Calculated properties

- Ga5 In1 N5 Sb1 (space group P3m1), neutral Ga vacancy defect (site 3 of 5), 36-atom cell, from the pure elements: r2SCAN+SOC (remark: doubtful: it includes the strain energy of another functional's geometry) E_form 6.72 eV
- CaHg2 (space group P6/mmm), neutral Hg vacancy, 36-atom cell, Hg-rich: r2SCAN+SOC (remark: doubtful: it includes the strain energy of another functional's geometry) E_form 1.37 eV
- In2AlPSb2 (space group Cm), Si substituting for Al (next to 2 P and 2 Sb), 1 in 6: DFT (r2SCAN) ΔE_sub 1.80 eV
- Al3 Ge2 Sc3 Zn1 (space group P31m), neutral Sc interstitial, 27-atom cell: DFT (r2SCAN) average DOS within approximately ±0.4 eV of the Fermi level 0.494 states/eV per atom
- V10Ge7 (space group P-31m), neutral Ge interstitial, 34-atom cell, V-rich: DFT (r2SCAN) E_form 1.96 eV
- Ca4GeSe5 (space group I4): PET-OMAD-S (machine-learned potential) incompressibility 48 GPa
- Cr1 S8 Sb3 (space group R-3m), neutral F at an interstitial site, 24-atom cell: HSE12s net μ_spin per cell 4.252 μB, highest spin moment of any atom 2.844 μB
- Ga1 Ni1 Pt2 (space group P4/mmm), Zn substituting for Pt, 1 in 16: DFT (r2SCAN) a-axis length 3.877 angstrom, lattice parameter c 3.632 angstrom, average bond length at the dopant site (12 nearest neighbors) 2.667 angstrom, relative change in volume per atom -0.276 %
- Ga3 Ni4 Si1 Y2 (space group P-4m2), neutral Ni vacancy defect (site 2 of 3), 30-atom cell: r2SCAN+rVV10 average DOS within approximately ±0.4 eV of the Fermi level 0.559 states/eV per atom
- As1 N3 O2 Si4 (space group P1): TM (remark: doubtful: it includes the strain energy of another functional's geometry) formation energy per atom -1.29 eV atom⁻¹
- Mo3 S3 Se1 Te2 (space group Cm), two-dimensional structure, 1 layer: HSE06+D3 (remark: doubtful) electron affinity (EA) 3.30 eV
- SbAsN2O2 (space group P1): DFT (PBEsol) CBM effective mass 0.49 m0
- BaLa2Ru6Sb6 (space group Fmmm): PET-OMAD-S (machine-learned potential) formation energy per atom -0.43 eV atom⁻¹
- NaCl-type uranium antimonide (001) surface, 15.2 Å film: DFT (PBEsol) highest spin moment of any atom 2.341 μB
- C3 Ge7 Si4 (space group R3m), neutral Ge vacancy defect (site 2 of 7), 42-atom cell: hybrid DFT (HSE06) average DOS within approximately ±0.4 eV of the Fermi level 0.097 states/eV per atom
- alpha-tungsten diphosphide, Cd substituting for W, 1 in 12: DFT (PBEsol) average DOS within approximately ±0.4 eV of the Fermi level 0.309 states/eV per atom
- Ta3Si2 (space group P4/mbm): hybrid DFT (HSE06) theoretical band-gap energy 0.00 eV
- Al1 Ca1 Zn1 (space group C2/m): r2SCAN+rVV10 average DOS within approximately ±0.4 eV of the Fermi level 0.426 states/eV per atom
- Si1 Sr1 Zn1 (space group P63/mmc): r2SCAN+SOC (remark: doubtful: the average over energy may be far from the value at the Fermi level itself, and can even change the other way) average DOS within approximately ±0.4 eV of the Fermi level 0.221 states/eV per atom
- SnMoO4 (space group I41md): DFT (PBEsol) (remark: not the ground state) a-axis length 6.627 angstrom, lattice parameter c 6.420 angstrom, density 6.565 g cm⁻³, mean nearest-neighbor separation 2.018 angstrom, shortest interatomic distance d_min 2.005 angstrom
- Ag3 Ti4 (110) surface (space group I4/mmm), 6.1 Å film: EAM (force field) γ_surf 1.22 J m-2
- Al2 Ga1 N3 (space group P4/nmm), P substituting for N (next to 5 Al and 1 Ga), 1 in 24: PBE0 theoretical largest gap near E_F 3.180 eV, theoretical highest occupied to lowest unoccupied eigenvalue gap 3.180 eV [observed: Al2 Ga1 N3 (alloy, P63mc): band gap = 4.87 eV (film, optical transmittance and reflectance)]
- Ca2 Cs2 P1 Sb1 (space group P4mm): DFT (PBEsol) volume 37.7 Å³/atom
- Fe2 Ga2 Hf1 Ir2 Ti1 (space group P-4m2): DFT (r2SCAN) a-axis length 4.276 angstrom, lattice parameter c 6.069 angstrom